Crystal & Space group & Case & Functional & Remark & Result & experiment \\
\hline
trigonal Zn$_2$InNi$_2$Ca & P$\bar{3}$m1, no. 164 & - & HSE06 & - & average volume per atom 17.8 Å^3/atom & - \\
hexagonal InMn & P6/mmm, no. 191 & ε_[11$\bar{2}$0] = +2%, uniaxial & HSE12 & - & minimum optical phonon frequency ω$_{min}$ at the Γ point (imaginary modes negative) 53.15 cm⁻¹ & - \\
tetragonal ordered PdIn$_{0.5}$Al$_{0.5}$ & P4/mmm, no. 123 & - & LAK & doubtful & Fermi-surface average of v$_F$ 8.343 10⁵ m/s & - \\
monoclinic NbCrSr$_2$O$_6$ & C2/m, no. 12 & - & WC & not the ground state & largest local spin magnetic moment μ$_{spin}$ 2.623 Bohr magnetons & - \\
Zr3Te4 & R-3m & - & LDA & - & density of states within about 0.2 eV of the Fermi energy 0.790 states/eV per atom & - \\
monoclinic PtSnO$_4$ & P2/m, no. 10 & - & MGGAC & - & theoretical electronic band gap 0.91 eV & - \\
orthorhombic ordered Mg$_{0.5}$Zn$_{0.5}$O & Pmn2$_1$, no. 31 & +1.6% biaxial strain parallel to (001) & r2SCAN+D4 & - & E(ε) − E(0) 2.587 meV per atom; mean in-plane stress σ$_∥$ (positive = tensile) 2.053 GPa & - \\
rhombohedral Sn$_3$PO$_4$F$_3$ & R3, no. 146 & - & GGA-PBEsol & - & average volume per atom 17.1 Å^3/atom & volume = 17.34 Å³/atom (diffraction) \\
GaPSSe3 & P1 & +0.5% biaxial strain in the (001) plane & GGA-PBEsol & - & average volume per atom 24.7 Å^3/atom & - \\
monoclinic Au$_4$Mn & C2/m, no. 12 & - & HSE06 & not the ground state & total magnetic moment per atom 0.00 μB/atom & Au4Mn (I4/m): saturation moment per atom = 0.83 μB (macroscopic magnetization) \\
hexagonal Ga$_3$Ag$_2$Ca & P6/mmm, no. 191 & - & PET-OMAD-S (machine-learned potential) & - & bulk modulus K 68 GPa & - \\
rhombohedral AlAu$_2$NaF$_6$ & R$\bar{3}$, no. 148 & at the lattice parameters of NaAg$_2$AlF$_6$ & GGA-PBEsol & - & theoretical smallest valence-to-conduction band gap at the same k-point 0.912 eV & - \\
tetragonal ordered La$_3$Zn$_2$Al$_{0.5}$In$_{0.5}$ & I4/mmm, no. 139 & - & SevenNet-l3i5 (machine-learned potential) & - & C$_{44}$ 28.00 GPa; ν$_{VRH}$ 0.353; longitudinal wave speed c$_L$ in a polycrystal 3.324 km s⁻¹; isotropic aggregate V$_S$ 1.584 km s⁻¹; elastic Debye temperature θ$_D$ 175.8 K & - \\
SrCa2Tl2As4 & C2/m & - & LDA & doubtful: it includes the strain energy of another functional's geometry & enthalpy of formation -0.64 eV per atom & - \\
rhombohedral ordered Mg$_{0.2}$Cd$_{0.8}$Se & R3m, no. 160 & - & B3LYP+SOC & - & theoretical electronic band gap 1.70 eV & - \\
Ti3Ru4Cu & Pmmm & - & LAK & - & density of states within about 0.2 eV of the Fermi energy 0.608 states/eV per atom & - \\